ilmenite MnCoO3, uniaxially strained by +3% along [0001], zero transverse strain / DFT-PBEsol / DOS within ~0.2 eV of EF: 0.556 states/eV per atom / maximum local spin moment: 2.592 μ_B / strain energy per atom: 7.163 meV atom⁻¹ / uniaxial stress (tension positive): 8.835 GPa
NbReS2Se2 (P3m1) / r2SCAN+rVV10 / DOS within ~0.2 eV of EF: 0.735 states/eV per atom
monoclinic PdPtSi2 (P2_1/m), -1% (001) biaxial strain / DFT-PBE / DOS within ~0.2 eV of EF: 0.240 states/eV per atom
NiAg2Cu4 (I4mm), -4.5% biaxial strain in the (001) plane / DFT-PBEsol / DOS within ~0.2 eV of EF: 0.408 states/eV per atom / strain energy per atom: 10.15 meV atom⁻¹
trigonal SnGe5Si2 (P3m1), uniaxially strained by -1.5% along [0001], zero transverse strain / r2SCAN+D3(BJ) / DOS within ~0.2 eV of EF: 0.056 states/eV per atom / strain energy per atom: 2.909 meV atom⁻¹ / uniaxial stress (tension positive): -2.681 GPa
monoclinic Bi2In3Ag3 (Pm), under biaxial strain of +2% in the (001) plane, other dimensions fixed / DFT-PBEsol / DOS within ~0.2 eV of EF: 0.403 states/eV per atom / strain energy per atom: 6.684 meV atom⁻¹ / mean biaxial stress (tension positive): 2.113 GPa
hexagonal PtScMgSi (P6_3mc), ε_[1-100] = -4.5%, uniaxial / revPBE / DOS within ~0.2 eV of EF: 0.413 states/eV per atom
tetragonal Co2B (I4/mcm) / DFT (LDA) / DOS within ~0.2 eV of EF: 1.134 states/eV per atom / electron spin polarization in an energy window around EF: -50.20 % / maximum local spin moment: 0.897 μ_B [experiment: ordered moment = 0.8 μB (tetragonal CuAl2-type, for Co)]
trigonal Ru3TaN4 (P-3m1) / RPBE / DOS within ~0.2 eV of EF: 0.819 states/eV per atom / maximum local spin moment: 0.000 μ_B
tetragonal NiCoRu (I4mm) / SCAN / DOS within ~0.2 eV of EF: 0.972 states/eV per atom / mean carrier speed at the Fermi energy: 3.762 10⁵ m/s / electron spin polarization in an energy window around EF: -3.62 % / maximum local spin moment: 1.846 μ_B
rhombohedral RuZrPb2O6 (R3m), using the Pb2ZrSnO6 cell parameters / LAK / DOS within ~0.2 eV of EF: 0.337 states/eV per atom / electron spin polarization in an energy window around EF: -100 % / maximum local spin moment: 1.501 μ_B
CuZnSe2 (R3m), +1% biaxial strain in the (0001) plane / DFT-PBE / DOS within ~0.2 eV of EF: 0.541 states/eV per atom / mean carrier speed at the Fermi energy: 4.158 10⁵ m/s / strain energy per atom: 1.440 meV atom⁻¹ / mean biaxial stress (tension positive): 1.052 GPa
Si4C3Ge (P3m1), at 1.5 GPa / GFN1-xTB (tight binding) / DOS within ~0.2 eV of EF: 0.204 states/eV per atom
potarite (HgPd) / DFT-r2SCAN / DOS within ~0.2 eV of EF: 0.256 states/eV per atom / mean carrier speed at the Fermi energy: 10.43 10⁵ m/s / Voigt–Reuss–Hill shear modulus: 32.83 GPa / Hill Young's modulus EH: 90.85 GPa / C11: 168.7 GPa / C12: 99.77 GPa
monoclinic CoFeB2 (P2_1/m), uniaxially strained by +4.5% along [001], zero transverse strain / revPBE / DOS within ~0.2 eV of EF: 0.640 states/eV per atom / electron spin polarization in an energy window around EF: -66.12 % / maximum local spin moment: 1.216 μ_B
tetragonal Fe4STe3 (I4mm) / DFT (LDA) / DOS within ~0.2 eV of EF: 0.961 states/eV per atom / electron spin polarization in an energy window around EF: -14.18 % / maximum local spin moment: 1.700 μ_B